| compound | symmetry | system | theory | remark | result | observed |
|---|---|---|---|---|---|---|
| GaAl3N4 | R3m | - | HSE | - | calculated smallest direct gap 4.475 eV | GaAl3N4 (alloy, P63mc): band gap = 5.2 eV (film, doped, 295 K, photoluminescence) |
| B2Co3Zn2 | Cmmm | - | MACE-MPA-0 (machine-learned potential) | - | cell volume per atom 10.0 Å³ per atom | - |
| Al2As7Ga3In2 | R3m | - | HSE | - | cell volume per atom 24.4 Å³ per atom | - |
| Mn3Se6V | R-3 | - | r²SCAN | - | cell volume per atom 20.9 Å³ per atom | - |
| TiPdNi2Ge2 | P4mm | - | HISS | - | DOS within ~0.2 eV of EF 0.245 states/eV per atom; spin polarization P close to the Fermi level 32.37 %; maximum local spin moment 1.063 μ_B | - |
| CaI4K2 | I4/mmm | - | GGA-PBEsol | - | direction-averaged hole mass mh (harmonic mean) 1.299 m_0 | - |
| K2NaO9Ta3 | P-3m1 | -0.8% biaxial strain in the (0001) plane | r²SCAN | - | E_strain 2.031 meV per atom; mean in-plane stress σ∥ (positive = tensile) -2.998 GPa | - |
| C10H12P2O8S2 | P-1 | - | LDA | doubtful | effective mass of electrons 2.68 m_0 | - |
| C3N6Y2 | C2/m | - | PET-MAD-S 1.6 (machine-learned potential) | - | min. optical phonon freq. at Γ (imag. as negative) 104.8 cm-1 | - |
| alpha-elemental nitrogen | Pa-3 | started as Pa-3 | HSE06+D3 | - | calculated smallest direct gap 9.607 eV; ΔE (vs. R-3c phase) -1.50 meV per atom | N2 (Pa-3): optical gap = 8.5 eV (film, 6 K, VUV absorption) |
| copper cyanide (CuCN) | P6mm | - | r2SCAN+D3(BJ) | doubtful: two programs disagree under rev-vdW-DF2 | cell volume per atom 14.7 Å³ per atom | - |
| molybdenum monophosphide (MoP) | P63/mmc | +2% biaxial strain in the (0001) plane | LDA | - | DOS within ~0.2 eV of EF 0.409 states/eV per atom; average vF 6.026 10⁵ m/s; E_strain 11.86 meV per atom; mean in-plane stress σ∥ (positive = tensile) 6.893 GPa | - |
| Mo3Nb | Immm | - | r²SCAN | - | cell volume per atom 16.2 Å³ per atom | - |
| ordered Ta0.5Nb0.5C | P-6m2 | - | r²SCAN | without LO-TO splitting | top zone-centre optical mode 734 cm-1 | - |
| Fe3Hf4Rh | P4/mmm | - | PBEsol+SOC | - | DOS within ~0.2 eV of EF 0.583 states/eV per atom; maximum local spin moment 0.543 μ_B; largest orbital moment magnitude on any atom 0.015 μ_B | - |
| C18H10S4 | P-1 | - | r2SCAN+rVV10 | - | direction-averaged hole mass mh (harmonic mean) 2.033 m_0 | - |